Simulation summary

crystal; space group; system; method; remark; result; measured
Mn2NbS6; C2/m; -; the RPA on a reaction (on r2SCAN's orbitals, with some energies from r2SCAN); from its rivals and with the correction of another form of a product; mean discharge potential against lithium with a lower cut-off of 0.05 V from the random-phase approximation (RPA) 1.71 V; -
(0 0 1) Sc3GeSe2 surface; Immm, no. 71; -; r2SCAN; -; specific surface energy 0.9 J/m2; -
bismuth orthoniobate; Pnna, no. 52; -; r2SCAN; -; E_f -2.3 eV/atom; -
InAl2P3 (indium aluminum phosphide); Imm2, no. 44; -; r2SCAN; -; "shear modulus μ 45 GPa; Young modulus 115 GPa"; -
CeFe2Al10 intermetallic; Cmcm, no. 63; -; r2SCAN; -; cell volume per atom 16 Å^3/atom; -
sodium tetrathioarsenate; I-43m, no. 217; -; r2SCAN; -; E_f -0.9 eV/atom; -
LaNiGa intermetallic; P21/c, no. 14; (2 0 -1) facet, without spin polarization; r2SCAN; -; work function Φ 2.9 eV; -
FeO; C2/c; -; r2SCAN+U; -; E_f -1.4 eV/atom; FeO (Fm-3m): formation enthalpy -272 kJ/mol, or -1.41 eV/atom
O'3-sodium nickelate; C2/m, no. 12; -; HSE06; -; "largest atom-resolved magnetic moment 0.88 μ_B; magnetic polarization J 0.00 T; energy change from FM to the most stable non-FM ordering -1 meV per magnetic atom"; ordered moment 1 μB (monoclinic Jahn-Teller distorted layered structure, powder, for Ni, neutron diffraction)
CaCo5P3; Cmcm; (010) surface; r2SCAN; -; specific surface energy 1.8 J/m2; -
half-Heusler RhTiSb; -; -; HSE06; -; calculated band-gap energy 1.5 eV; -
Rh2Sn5; C2/c; -; r2SCAN; -; E_f -0.3 eV/atom; -
Tl2HgSnSe4 (thallium mercury tin selenide); I-42m, no. 121; -; AFQMC on cohesion (with the RPA's size correction); -; "AFQMC cohesive energy 2.817 eV/atom; fraction of the cohesive energy due to electron correlation 55 %"; -
Ti4O3N; Pm-3m, no. 221; -; r2SCAN; -; "density 5.44 g/cc; decomposition energy (negative if stable) 206 meV/atom; cohesive energy per atom 6.38 eV/atom; electronic density of states at the Fermi level N(EF) 0.58 per eV per atom"; -
Li3CuV4O12 (lithium copper vanadium oxide); C2, no. 5; -; HSE06; -; calculated band-gap energy 2.1 eV; -
CsCl-type strontia; -; -; r2SCAN; -; net magnetic moment μ 0.0 Bohr magnetons per atom; -
ZnW2O6 (zinc tungsten oxide); Pmn21, no. 31; -; r2SCAN+U; -; net magnetic moment μ 0.0 Bohr magnetons per atom; -
Mn3Si2Se6; P-31c, no. 163; -; the RPA on the spins' coupling (on r2SCAN+U's orbitals); -; E_AFM − EFM (RPA) -26 meV per magnetic atom; -
NiS3O9; Cc, no. 9; -; the RPA on the spins' coupling (on r2SCAN+U's orbitals); too small to rank the orders; E_AFM − EFM (RPA) -1 meV per magnetic atom; -
AgSrTeF; P4/nmm, no. 129; -; r2SCAN+rVV10; -; "density 6.38 g/cc; decomposition energy (negative if stable) -25 meV/atom; cohesive energy per atom 4.30 eV/atom"; -
calcium thiocyanate; C2/c, no. 15; -; r2SCAN; -; cell volume per atom 17 Å^3/atom; volume 17.37 Å³/atom (diffraction)
Ag4Bi2O5 (silver bismuth oxide); Pnna, no. 52; -; r2SCAN; -; bulk modulus B 42 GPa; -
Co4Zn3; I4/mmm; -; r2SCAN; -; "shear modulus μ 57 GPa; Young modulus 153 GPa"; -
Hf2MnB2 (hafnium manganese boride); P4/mbm, no. 127; -; r2SCAN; -; cell volume per atom 12 Å^3/atom; -
(0 0 1) beta-silylpotassium surface; -; -; r2SCAN; -; specific surface energy 0.2 J/m2; -
Cs2Bi2O5; Imma; -; HSE06; without spin-orbit coupling; calculated band-gap energy 0.0 eV; -
Sr3Zn2P4 (strontium zinc phosphide); C2/m, no. 12; -; LAK; -; net magnetic moment μ 0.0 Bohr magnetons per atom; -
CaV4O9 (calcium vanadium oxide); P4/n, no. 85; -; HSE06; -; "calculated smallest direct gap 4.03 eV; density 3.65 g/cc; decomposition energy (negative if stable) 3 meV/atom"; -
Y2Ni2Ga7Ge (yttrium nickel gallium germanide); Amm2, no. 38; (0 1 0) facet, without spin polarization; r2SCAN; -; work function Φ 4.1 eV; -
(1 0 -1) titanium sesquisulfide surface; C2/m, no. 12; -; r2SCAN; -; specific surface energy 0.5 J/m2; -
ZnMnTi2O6 (zinc manganese titanium oxide); R-3, no. 148; -; r2SCAN+U; -; "shear modulus μ 64 GPa; Young modulus 172 GPa"; -
Ba2Ta5O9; P4/mmm; (201) surface; r2SCAN; -; specific surface energy 1.5 J/m2; -